Simulation summary

cadmium silicon diphosphide chalcopyrite, Ni_{Cd}, substituted fraction x = 1/10 / PBEsol0 (remark: doubtful) / computed largest energy gap near the Fermi level: 1.638 eV; vs experiment: undoped CdSiP2 (I-42d): band gap 2.2 eV
ordered BaSe0.25Te0.75 (space group Cmmm, No. 65) / DD-r2SCANH / computed largest energy gap near the Fermi level: 2.965 eV / computed energy of the lowest unoccupied state relative to the highest occupied state: 2.965 eV
dilithium oxide (space group P42/mnm, No. 136) / HSE06 hybrid DFT / computed largest energy gap near the Fermi level: 5.205 eV / computed energy of the lowest unoccupied state relative to the highest occupied state: 5.205 eV; vs experiment: Li2O (Fm-3m): optical gap 6.6 eV (optical absorption)
HfTi2GeO8 (space group Cm, No. 8) / vdW-DF-C09 / computed largest energy gap near the Fermi level: 2.589 eV / computed energy of the lowest unoccupied state relative to the highest occupied state: 2.589 eV